First-principles data

DFT (PBEsol) predicts that Zn2SSe (space group P-4m2) ((100)-plane biaxial strain: -1.5%) has a static εr of 9.5.
DFT (PBEsol) predicts that TiGeO4 (space group Cmmm) (remark: doubtful) has a static εr of 65.3.
r2SCAN meta-GGA gives ScInN2 (scandium indium nitride) (space group R-3m) (-1.5% uniaxial strain parallel to [0001]) a static εr of 38.6.
DFT (PBE) predicts that wurtzite ZnS (space group P63mc) has a static εr of 9.3. When ZnS (sphalerite, F-43m) is measured, the static permittivity is 8.3 (at 10^12 Hz).
PBE+D3(BJ) predicts that B2 potassium bromide has a static εr of 7.8. Experimentally, KBr (Fm-3m) has a static permittivity of 4.7 (temperature doubtful, printed as about 20 K).
r2SCAN meta-GGA gives ScGa2N3 (space group Imm2) a static εr of 11.1.
DFT (PBEsol) gives disilicon dinitride oxide (Si2N2O) (space group Cmc21) ((010)-plane biaxial strain: -1.2%) a static εr of 6.2. Experimentally, unstrained Si2N2O (Cmc21) has a static permittivity of 4.8 (ceramic, at 10 GHz).
DFT (PBE) gives CdMgTe2 (cadmium magnesium telluride) (space group P3m1) (remark: doubtful) a static εr of 9.7.
DFT (PBE) predicts that Cd3SSe2 (space group P3m1) (remark: doubtful) has a static εr of 12.7.
DFT (PBE) gives rutile-type silica (shear strain of +2.4% between the [001] and [100] directions) a static εr of 11.6. In the lab, unstrained SiO2 (amorphous) shows a static permittivity of 3.9 (298 K).
DFT (PBEsol) predicts that MgZnO2 (magnesium zinc oxide) (space group P-6m2) ((10-10)-plane biaxial strain: -1%) has a static εr of 10.3.
DFT (PBEsol) gives pyrochlore Lu2Zr2O7 a static εr of 68.9.
DFT (PBE) predicts that Al3As2Sb (space group P3m1) (remark: doubtful) has a static εr of 12.6.
DFT (PBEsol) gives rock salt lithium iodide a static εr of 13.7. In experiments on it, the static permittivity is 16.85.
DFT-LDA predicts that AlBN2 (space group P-4m2) has a static εr of 9.9.
DFT-LDA gives tetragonal SiS2 (space group I-42d) (-1.5% biaxial strain in the (001) plane) a static εr of 8.3.
DFT (PBEsol) gives tungsten dinitride (WN2) (space group P63/mmc) (+2.4% uniaxial strain parallel to [0001]) a static εr of 14.1.
DFT (PBEsol) predicts that ZrSnGe2O8 (space group Cmmm) has a static εr of 18.0.
r2SCAN meta-GGA gives GeSiO4 (space group Cmmm) (+2.4% uniaxial strain along [100], other dimensions held) a static εr of 12.9.
DFT (PBEsol) predicts that beryllium selenate (BeSeO4) (space group I-4) has a static εr of 5.0.
DFT (PBEsol) gives In2AlP3 (space group Imm2) (remark: doubtful) a static εr of 12.7.
DFT (PBEsol) gives t-zirconia (-1% uniaxial strain parallel to [110]) a static εr of 46.1. As measured, unstrained ZrO2 (tetragonal, P42/nmc) has a static permittivity of 26 (ceramic, 298 K, at 100 kHz).
DFT (PBE) predicts that zinc metastannate (ZnSnO3) (space group R3c) ((0001) plane strained biaxially by +3%, remaining dimensions unchanged) (remark: doubtful) has a static εr of 24.7.
DFT (PBE) gives lithium orthovanadate (Li3VO4) (space group Pmn21) (-1.6% uniaxial strain parallel to [010]) a static εr of 6.9. Experimentally, unstrained Li3VO4 (Pmn21) has a static permittivity of 6.65 (powder, microwave dielectric measurement).